r²SCAN predicts that CsLaIr4Si4 [P4/mmm] has an atomic volume of 21.1 Å3/atom.
r²SCAN gives K2Si4O9 [P-1] an atomic volume of 17.4 Å3/atom. In experiments on K2Si4O9 (P63/m), the volume is 12.00 Å³/atom (diffraction).
r2SCAN+U predicts that CoAl3O6 [R3] has an atomic volume of 8.5 Å3/atom.
r2SCAN+D4 predicts that BiAs [R3] has an atomic volume of 30.6 Å3/atom.
r2SCAN+rVV10 gives TmPS [Pnma] an atomic volume of 18.8 Å3/atom.
r²SCAN gives Ti3C2Sb [P-3m1] an atomic volume of 13.4 Å3/atom.
r2SCAN+U gives Ba7NiFe8As16O44 [Pm] an atomic volume of 16.1 Å3/atom.
r²SCAN gives HfZrC [Imma] an atomic volume of 16.9 Å3/atom.
HSE predicts that Lu2UTiO8 [I-4] has an atomic volume of 11.9 Å3/atom.
r2SCAN+rVV10 gives Ag2HgGeTeS3 [Cm] an atomic volume of 24.4 Å3/atom.
r²SCAN predicts that TiWN2 [P63/mmc] has an atomic volume of 9.8 Å3/atom.
r²SCAN gives Rh3AgSn2 [P-3m1] an atomic volume of 16.3 Å3/atom.